DFT results

With PBEsol, we obtain for Al₃CuCo₃ [R3m, no. 160] ([0001] axis strained uniaxially by -1.5%) (remark: doubtful) a net moment of 0.34 μB/atom.

Calculations on PtSnTi₂S₈ [P2/m, no. 10] (biaxially strained by +0.5% in the (001) plane) with GFN1-xTB (tight binding) (remark: doubtful: it relaxed to a cell whose proportions differ from the given one's by over 8%) yield a density of states within about 0.4 eV of the Fermi level of 0.592 states/eV per atom, an energy relative to the unstrained cell of 0.409 meV/atom and a mean in-plane stress, positive in tension of 0.606 GPa.

Calculations on FeMn [P-6m2, no. 187] (ordered P-6m2 structure with 64% unlike-atom pairs) with PBEsol (remark: doubtful: the cells may be in different spin or electronic states, so their differences needn't come from the stated change) yield an energy relative to the P-3m1 order of 18.58 meV/atom.

With MACE-MPA-0 (machine-learned potential), we obtain for Zn₅CdSSe₅ [P3m1, no. 156] (uniaxial ε_[11-20] = -2.4%, ε_⊥ = 0) an energy relative to the unstrained cell of 4.085 meV/atom and a uniaxial stress, positive in tension of -2.296 GPa.

Calculations on YGe₃ [Cmcm, no. 63] (biaxially strained by +1% in the (100) plane) with SevenNet-l3i5 (machine-learned potential) yield a volume of 21.2 Å³/atom.

With LDA (VWN), we obtain for NiPt2 [Cmmm] a net moment of 0.30 μB/atom.

When Al2Ti (Cmmm) is measured, a = 3.959, b = 12.094, c = 4.032 Å (diffraction, on the paper's own axes). When Al2Ti (I41/amd) at ambient pressure is measured, the density is 3.512 g/cm³ (X-ray density). Calculations on Al₂Ti [Cmmm, no. 65] (at a pressure of 1.5 GPa) with r2SCAN yield a lattice constant a of 3.898 Å, a lattice constant b of 12.03 Å, a lattice constant c of 3.973 Å, a density of 3.631 g/cm³, a mean distance to the nearest neighbour of 2.711 Å and a shortest distance from Ti to its first shell of neighbours of 2.709 Å.

Measurements on unstrained InCuTe2 (I-42d) find a band gap of 1.0 eV. Calculations on chalcopyrite InCuTe₂ (biaxially strained by -1% in the (001) plane) with PBEsol (remark: doubtful: the gap is so narrow that the bands may be crossed or inverted) yield a calculated smallest direct gap of 0.041 eV.

Calculations on Ga₂Mn₅Ge [I-4m2, no. 119] (biaxially strained by -1% in the (001) plane) with PBEsol (remark: not the ground state) yield a strain normal to the (001) plane of 1.432 %.

Calculations on PrCO [C2/m, no. 12] (keeping the LaCO lattice) with PBEsol+SOC yield a net moment of 0.65 μB/atom.

Calculations on AgCo₂RhSc₄ [R-3m, no. 166] with PET-OMat-S (machine-learned potential) yield a bulk modulus of 105 GPa.

With PET-OMat-S (machine-learned potential), we obtain for TaCoIrNi [Pmmm] a volume of 13.3 Å³/atom.